Simulation summary

Mg4Ni5Ga6 [R3m, No. 160]; PBE; average volume per atom 16.5 Å³/atom
ordered VTa0.5Nb0.5O4 [Imm2, No. 44], spin polarization neglected; r2SCAN (remark: doubtful: it includes the strain energy of another functional's geometry); energy relative to the solution obtained from ferromagnetic initial spins 785.4 meV per V atom
Sc3Fe2Si3 [Cmcm, No. 63], under +3.38% shear between [100] and [010]; LDA; D(E) averaged from about 0.4 eV below to about 0.4 eV above EF 0.646 states/eV per atom; strain energy 5.548 meV atom⁻¹; shear stress 3.512 GPa
InGa2N3 [P3m1, No. 156], under +6.75% shear between [11-20] and [0001]; PBEsol; strain energy 11.49 meV atom⁻¹; shear stress 4.274 GPa
Mg2Co2Ta2O9 [P-3c1, No. 165]; r2SCAN; total magnetic moment per atom 0.40 μB per atom
Zn6SeTe5 [P3m1, No. 156]; PBEsol; average volume per atom 27.0 Å³/atom
rhombohedral potassium niobate [R3m, No. 160]; PBE; lowest zone-center optical phonon frequency (negative if imaginary) 173.7 cm-1; orientationally averaged electronic relative permittivity εr,∞ 5.122 [measured: KNbO3 (Amm2): electronic permittivity = 4.69]
AgHgAsS3 [Cc, No. 9]; SevenNet-l3i5 (machine-learned potential); average volume per atom 23.9 Å³/atom [measured: volume = 21.86 Å³/atom (diffraction)]
MgAl2HfO6 [P4/mmm], at 6 GPa; HSE06@PBE; calculated band gap Eg 3.83 eV
ordered Sr0.5Ca0.5HfO3 [P4/mmm, No. 123]; PBEsol; CBM effective mass 0.48 m₀
Ti3Co3Ge2Si [P-6, No. 174], pressure: 12 GPa; PBE; calculated band gap Eg 0.00 eV
Fe2PtNi [P4mm, No. 99]; PBEsol; cell parameter a 2.610 angstrom; c lattice constant 21.45 angstrom; ρ_calc 12.46 g/cm3; ⟨dNN⟩ 2.527 angstrom; minimum first-shell coordination distance d_min of Fe 2.481 angstrom; distance from iron to the furthest atom in its first coordination sphere 2.658 angstrom
PtNiCu2Al4 [Pmm2, No. 25], under +6.75% shear between [001] and [010]; r2SCAN; D(E) averaged from about 0.2 eV below to about 0.2 eV above EF 0.245 states/eV per atom
SbVTe4 [P-6m2, No. 187]; LDA; calculated band gap Eg 0.00 eV
BrF3 [Cmc21], +3% uniaxial strain along [001]; HSE06@PBE; calculated lowest direct bandgap 4.244 eV
Cs3Bi (cesium bismuthide) [Fm-3m, No. 225], pressure: 2 GPa; r2SCAN; calculated lowest direct bandgap 1.429 eV
WSe3 [P6/mmm]; rev-vdW-DF2; average volume per atom 32.6 Å³/atom
Hf2Zr4Ni3Pt3Ge6 [P-4m2]; PBEsol; cell parameter a 4.209 angstrom; c lattice constant 18.08 angstrom; ρ_calc 9.948 g/cm3; ⟨dNN⟩ 2.575 angstrom; minimum first-shell coordination distance d_min of Pt 2.614 angstrom; distance from platinum to the furthest atom in its first coordination sphere 2.639 angstrom
Pb3HfTi2O9 [Cmmm, No. 65], pressure: 2 GPa; optB88-vdW (remark: doubtful); hole conductivity effective mass (directional harmonic mean) 0.474 m₀
CuInSe2 (copper indium diselenide) [I4_1/amd, No. 141]; PBEsol; D(E) averaged from about 0.2 eV below to about 0.2 eV above EF 0.497 states/eV per atom; ΔE relative to I-42d 159.1 meV atom⁻¹
La2ScLuO6 [Pm, No. 6], same cell size and shape as La2YLuO6; r2SCANh; calculated lowest direct bandgap 5.295 eV
Hg3SSeTe [P3m1, No. 156]; r2SCAN; elastic constant C44 11.49 GPa; ν (Hill average) 0.369; isotropic aggregate VP 2.917 km s⁻¹; vt (polycrystal) 1.327 km s⁻¹; θD from elastic constants 143.0 K
TaCo2Ag [P4/mmm, No. 123]; PET-OMat-S (machine-learned potential); lowest zone-center optical phonon frequency (negative if imaginary) 91.28 cm-1
ordered W0.5Mo0.5Te2, free-standing 2D crystal, isotropic in-plane strain of +1.6%; Stillinger-Weber (force field); strain energy 6.014 meV atom⁻¹; average in-plane stress (tensile positive) 1.579 N/m